V2WC3 (space group I4/mmm) (on the lattice of Ta2WC3) was studied in GGA-PBE, where its density of states within about 0.2 eV of the Fermi level equals 0.637 states/eV per atom.
tetragonal In4Sn3Pb (space group I-42m, #121) was studied in r²SCAN+SOC (remark: doubtful: it includes the strain energy of another functional's geometry), where its formation energy equals 0.07 eV/atom.
Within PET-MAD-S 1.6 (machine-learned potential), vacancy-ordered double perovskite potassium hexabromostannate (space group Fm-3m, #225) is found to have an energy relative to the P4/mnc structure of 9.09 meV/atom.
Within GGA-PBEsol, Cs2AuTiF6 (space group Fm-3m) (at 3 GPa) is found to have a lattice constant a of 9.014 Å, a density of 5.665 g/cm³, a mean distance to the nearest neighbour of 2.215 Å and a mean distance from the Au site to its 6 nearest neighbours of 2.637 Å.
trigonal CdZn3S4 (space group P3m1, #156) was studied in GGA-PBEsol, where its shear modulus (Hill average) equals 27.68 GPa, its Young's modulus (Hill average) equals 73.66 GPa, its elastic constant C11 equals 108.4 GPa, its elastic constant C12 equals 54.52 GPa and its elastic constant C13 equals 46.86 GPa.
cubic AuGa2 (space group Fm-3m, #225) was studied in GGA-PBEsol, where its elastic constant C44 equals 26.45 GPa, its Drude plasma energy (mean over directions) equals 7.628 eV, its resistivity times mean free path, ρλ (mean over directions) equals 10.27 10⁻¹⁶ Ω m², its Poisson's ratio (Hill average) equals 0.399, its longitudinal speed of sound in a polycrystal equals 3.365 km/s and its transverse speed of sound in a polycrystal equals 1.381 km/s.
Within DFT-LDA, cubic manganese disulfide (space group Pa-3, #205) is found to have a net magnetic moment of 0.33 μB/atom.
tetragonal CdCuO2 (space group P4/mmm, #123) was studied in MACE-MPA-0 (machine-learned potential), where its shear modulus (Hill average) equals 39.21 GPa, its Young's modulus (Hill average) equals 107.8 GPa, its elastic constant C11 equals 260.9 GPa, its elastic constant C12 equals 169.8 GPa, its elastic constant C13 equals 72.12 GPa and its elastic constant C33 equals 193.6 GPa.
Within MACE-MPA-0 (machine-learned potential), orthorhombic In5BN6 (space group Pmm2, #25) is found to have a formation energy of 0.07 eV/atom.
Within DFT-LDA, spinel cadmium thioaluminate is found to have a volume of 18.9 Å³/atom. When CdAl2S4 (I-4) is measured, the volume is 22.82 Å³/atom (diffraction).
Within MACE-MPA-0 (machine-learned potential), orthorhombic HfNbTi2O8 (space group Cmm2, #35) (-2% uniaxial strain along [100]) is found to have a volume of 11.6 Å³/atom.
orthorhombic TiPb2O6 (space group C222, #21) was studied in GGA-PBEsol (remark: doubtful), where its hole mass (harmonic mean over directions) equals 7.672 m_e.
Within GGA-PBEsol, monoclinic In3Ga2Al3N8 (space group Pm, #6) is found to have a mean electron effective mass of 0.17 m_e.
Within DFT-LDA, GaS (space group R-3m) (-2% uniaxial strain along [1-100]) is found to have a lowest optical phonon at the zone centre (negative if imaginary) of 72.37 cm⁻¹.
NaAlTe2 (space group I4/mcm) (+3% uniaxial strain along [100]) was studied in GGA-PBE, where its volume equals 30.1 Å³/atom.
A sheet of CaGeSe3 was studied in r²SCAN, where its density of states within about 0.2 eV of the Fermi level equals 0.754 states/eV per atom.
monoclinic PtNi4CuAl6 (space group Pm, #6) was studied in r²SCAN, where its density of states within about 0.4 eV of the Fermi level equals 0.310 states/eV per atom.
HfGeO4 (space group I41/a) (+2.25% uniaxial strain along [110], other dimensions held) was studied in GGA-PBE, where its energy relative to the unstrained cell equals 6.141 meV/atom and its uniaxial stress, positive in tension equals 8.066 GPa.
trigonal Mo2Se3Te (space group P3m1, #156) was studied in PBE+D3(BJ) (remark: doubtful), where its mean electronic relative permittivity equals 15.60 and its long-wavelength refractive index (mean over directions) equals 3.950.
Within WC, TaNbW2 (space group C2/c) is found to have a density of states within about 0.4 eV of the Fermi level of 0.710 states/eV per atom.
orthorhombic tantalum(V) oxide (space group Pmmn, #59) (+0.75% biaxial strain in the (100) plane) was studied in GGA-PBE, where its volume equals 14.3 Å³/atom. Experimentally, unstrained Ta2O5 (Pmmm) has a volume of 12.73 Å³/atom (diffraction).
Within AM05, TiCoNiSi6 (space group P3m1) (+1% uniaxial strain along [1-100]) (remark: doubtful: the average over energy may be far from the value at the Fermi level itself, and can even change the other way) is found to have a density of states within about 0.2 eV of the Fermi level of 0.254 states/eV per atom.
WMoP2As2 (space group Cm) was studied in PET-MAD-S 1.6 (machine-learned potential), where its volume equals 16.0 Å³/atom.
Within HSE06@PBE, mullite-type Bi2Ga2Al2O9 is found to have a calculated smallest direct gap of 3.934 eV.